Calculated properties

hexagonal ScFe6Ge6 (space group No. 191), spins ferromagnetic
functional: GGA-PBEsol
DOS near EF (about ±0.4 eV): 0.802 states/eV per atom
spin polarisation in the vicinity of the Fermi level: -24.57 %
maximum site-projected spin moment: 1.942 μ_B
experiment: ScFe6Ge6 (P6/mmm): ordered moment 1.52 μB (for Fe, 2 K, powder neutron diffraction)

Mn2ZnCoGe2 (space group P-6m2)
functional: PET-OMat-S (machine-learned potential)
cell volume per atom: 13.4 A^3/atom

monoclinic CuC5N3H4S (space group No. 4), +1% biaxial strain in the (001) plane
functional: r²SCAN+D3(BJ)
remark: doubtful
hole conductivity effective mass (directional harmonic mean): 2.178 mₑ

monoclinic HfTi3Si4 (space group No. 11), -1.5% biaxial strain in the (001) plane
functional: GGA-PBE
longest Si bond length in the first coordination shell: 2.847 Å
εzz (z normal to the (001) plane): 0.820 %

trigonal InGaN2 (space group No. 156)
functional: GLLB-SC
computed E_gap: 0.92 eV
experiment: In0.5Ga0.5N (alloy, wurtzite, P63mc): band gap 1.75 eV (film, 295 K, optical absorption)

Y2Co8GaAl (space group Cmmm)
functional: GGA-PBEsol
magnetic moment: 0.67 Bohr magnetons per atom

rhombohedral FeNi (space group No. 166)
functional: GGA-PBEsol
density: 8.846 g cm⁻³
avg. NN distance rNN: 2.470 Å
lattice parameter a: 2.470 Å
c: 12.21 Å
avg. NN distance at the Fe site (12 neighbors): 2.477 Å
experiment: FeNi (tetrataenite, P4/mmm): density 8.275 g/cm³ (calculated from cell)

Nb2CN (space group P-3m1), +2% biaxial strain in the (0001) plane, other dimensions held
functional: GGA-PBEsol
avg. NN distance rNN: 2.226 Å
minimum first-shell coordination distance d_min of N: 2.250 Å
longest N bond length in the first coordination shell: 2.250 Å

antifluorite Li2Te (space group Fm-3m)
functional: PBE+D2
static dielectric constant: 6.9

Ru2NiAl (space group Fm-3m), at 6 GPa
functional: GGA-PBEsol
remark: without LO-TO splitting
highest Γ-point phonon frequency: 364 cm⁻¹

LaVO3 (space group Pnma), -1% biaxial strain in the (001) plane
functional: GGA-PBE
lattice parameter a: 5.538 Å
unit-cell edge length b: 7.804 Å
c: 5.600 Å
density: 6.528 g cm⁻³
avg. NN distance rNN: 2.087 Å
minimum first-shell coordination distance d_min of O: 2.000 Å
experiment: LaVO3 (Pnma): a = 5.556, b = 7.849, c = 5.553 Å (diffraction, on the paper's own axes)

tetragonal Pb2ZrTiO6 (space group No. 87), +3% biaxial strain in the (001) plane
functional: MACE-MPA-0 (machine-learned potential)
strain-induced change in total energy: 18.31 meV per atom
direction-averaged in-plane stress σip (positive for tension): 6.961 GPa

orthorhombic Ti3MoN2 (space group No. 44), +0.75% uniaxial strain along [010]
functional: r²SCAN
DOS near EF (about ±0.2 eV): 0.692 states/eV per atom

cubic MgZnGa4O8 (space group No. 216)
functional: MACE-MPA-0 (machine-learned potential)
remark: without LO-TO splitting
highest Γ-point phonon frequency: 651 cm⁻¹

monoclinic In6Se7 (space group No. 11), -2% uniaxial strain along [100]
functional: GGA-PBEsol
strain-induced change in total energy: 1.722 meV per atom
longitudinal stress in uniaxial tension (+) or compression (−): -1.090 GPa

cubic K2SnBr6
functional: PET-MAD-S 1.6 (machine-learned potential)
remark: without LO-TO splitting
highest Γ-point phonon frequency: 216 cm⁻¹

monoclinic MgZnSi2O6 (space group No. 8)
functional: DFT-LDA
computed E_gap: 3.79 eV

TiZrO4 (space group Pmn21)
functional: GGA-PBEsol
cell volume per atom: 11.5 A^3/atom

Ta5N6 (space group P63/mcm), +0.5% uniaxial strain along [11-20]
functional: GGA-PBE
average transverse strain: -0.125 %

trigonal Ge3Si (space group No. 164), +1.6% uniaxial strain along [0001]
functional: GFN1-xTB (tight binding)
remark: without LO-TO splitting
highest Γ-point phonon frequency: 321 cm⁻¹

Hg2B (space group P42/mnm)
functional: PET-MAD-S 1.6 (machine-learned potential)
lowest optical phonon frequency at Γ (imaginary shown as negative): -168.2 cm⁻¹

orthorhombic PbBi2ZrO6 (space group No. 25)
functional: TPSS
remark: doubtful: it includes the strain energy of another functional's geometry
formation energy: -1.69 eV per atom

monoclinic Y2InAlN4 (space group No. 10)
functional: GW (G0W0@PBE)
computed E_gap: 2.24 eV

WZ InAs
functional: GGA-PBE
formation energy: -0.23 eV per atom
experiment: InAs (F-43m): formation enthalpy -58.6 kJ/mol (298 K)

CuNi2O4 (space group Fd-3m)
functional: GGA-PBEsol
remark: doubtful: a missing or small moment may come from starting with too little spin, or none
DOS near EF (about ±0.4 eV): 0.585 states/eV per atom

Cu2CoSiS4 (space group I-42m), +1.6% biaxial strain in the (001) plane
functional: SevenNet-0 (machine-learned potential)
cell volume per atom: 17.9 A^3/atom
experiment: unstrained Cu2CoSiS4 (I-42m): volume 17.87 Å³/atom (diffraction)

monoclinic Sr2Pd2In (space group No. 15), -0.8% uniaxial strain along [001]
functional: r²SCAN
DOS near EF (about ±0.2 eV): 0.369 states/eV per atom

Ba2ZnWO6 (space group Fm-3m), -1.2% uniaxial strain along [110]
functional: WC
computed E_gap: 2.92 eV

Fe (space group I4/mmm), +2.25% shear strain between [100] and [001]
functional: SCAN
magnetic moment: 0.00 Bohr magnetons per atom
experiment: Fe (bct, I4/mmm): saturation moment per atom 2.2 μB (40 K, 0.8 nm film on MgO(001), Au capped, polarised neutron reflection)

rutile TiO2, +1.5% shear strain between [001] and [100]
functional: GGA-PBEsol
avg. NN distance rNN: 1.940 Å
minimum first-shell coordination distance d_min of Ti: 1.940 Å
longest Ti bond length in the first coordination shell: 1.978 Å

Li2CoCl4 (space group Cmmm), -3% biaxial strain in the (001) plane
functional: GGA-PBE
cell volume per atom: 18.6 A^3/atom

trigonal CaZnO2 (space group No. 156)
functional: r²SCAN
remark: doubtful: the cell isn't fully relaxed
cell volume per atom: 14.7 A^3/atom